{"compound": "CuAlSiSe4", "space_group": "I-4, #82", "method": "HSE12", "bulk modulus [GPa]": 44}
{"compound": "HBr phase III", "space_group": "Cmc21", "measured": "volume = 23.36 Å³/atom (diffraction)", "method": "r2SCAN+D3(BJ)", "volume [Å³/atom]": 22}
{"compound": "La2GaSi3", "space_group": "C2, #5", "method": "SevenNet-0 (machine-learned potential)", "volume [Å³/atom]": 22}
{"compound": "Cs2PoI6", "space_group": "I4/m, #87", "system": "+1.5% isotropic strain within the (001) plane", "method": "GGA-PBEsol", "remark": "without LO-TO splitting", "top optical phonon [cm-1]": 141}
{"compound": "Hf2GaBi3", "space_group": "P-4m2, #115", "method": "HSE", "bulk modulus [GPa]": 86}
{"compound": "ScAlN2", "space_group": "I41/amd, #141", "method": "TM", "volume [Å³/atom]": 10}
{"compound": "HfZr3Pt2", "space_group": "P4mm", "method": "PET-OMat-S (machine-learned potential)", "bulk modulus [GPa]": 140}
{"compound": "PbZn3TeS3", "space_group": "Pm, #6", "method": "HSE", "highest zone-centre vibration of the computed cell [cm⁻¹]": 311.2}
{"compound": "CdZn3Se3Te", "space_group": "R3m", "method": "mBEEF", "mean electron mass [m_e]": 0.12}
{"compound": "IrCoNi2Si2", "space_group": "P4mm, #99", "system": "at the lattice parameters of IrPdNi2Si2", "method": "HSE", "calculated band gap [eV]": 0.0}
{"compound": "TiAgCu4", "space_group": "F-43m, #216", "method": "r²SCAN", "calculated band gap [eV]": 0.0}
{"compound": "TiMo3", "space_group": "Fm-3m, #225", "method": "r²SCAN", "electron-phonon coupling constant λ": 0.444, "electrons' mean free path at 300 K [nm]": 8.433}
{"compound": "YCu2Si2", "space_group": "I4/mmm, #139", "method": "LDA", "remark": "without LO-TO splitting", "top optical phonon [cm-1]": 466}
{"compound": "COS", "space_group": "R3m", "method": "rVV10", "volume [Å³/atom]": 20}
{"compound": "Ir2Al3", "space_group": "P-3m1", "method": "HSE", "calculated band gap [eV]": 0.0}
{"compound": "CdGa2GeAs4", "space_group": "I-42m", "method": "r²SCAN", "hole mass (harmonic mean over directions) [m_e]": 0.087}
{"compound": "YZrC2", "space_group": "P4/mmm", "method": "r²SCAN", "resistivity times mean free path, ρλ (in the basal plane) [10⁻¹⁶ Ω m²]": 9.724, "resistivity times mean free path, ρλ (along c) [10⁻¹⁶ Ω m²]": 9.867}
{"compound": "Zn7S6Se", "space_group": "R3m, #160", "method": "Stillinger-Weber (force field)", "volume [Å³/atom]": 20}
{"compound": "In2GaAlO6", "space_group": "P-6m2, #187", "system": "pressurized to 10 GPa", "method": "AM05", "calculated band gap [eV]": 2.1}
{"compound": "Sc2RuIr", "space_group": "Cmmm, #65", "method": "MACE-MPA-0 (machine-learned potential)", "volume [Å³/atom]": 17}
{"compound": "Cu3Au-type Pt3In", "system": "+1.6% (111) biaxial strain, out-of-plane dimension fixed", "method": "HISS", "lowest optical phonon at the zone centre (negative if imaginary) [cm⁻¹]": 99.15}
{"compound": "CsNaNb2O6", "space_group": "Pm", "method": "GGA-PBEsol", "remark": "doubtful: it relaxed to a cell whose proportions differ from the given one's by over 8%", "volume [Å³/atom]": 15}
{"compound": "Ga4TeS3", "space_group": "P3m1, #156", "system": "-0.75% isotropic strain within the (0001) plane", "method": "ωB97X", "calculated smallest direct gap [eV]": 5.191}
{"compound": "MgRh6Si4", "space_group": "P-6m2, #187", "method": "r²SCAN", "lattice constant a [Å]": 6.985, "lattice constant c [Å]": 3.651, "density [g/cm³]": 8.117, "mean distance to the nearest neighbour [Å]": 2.445}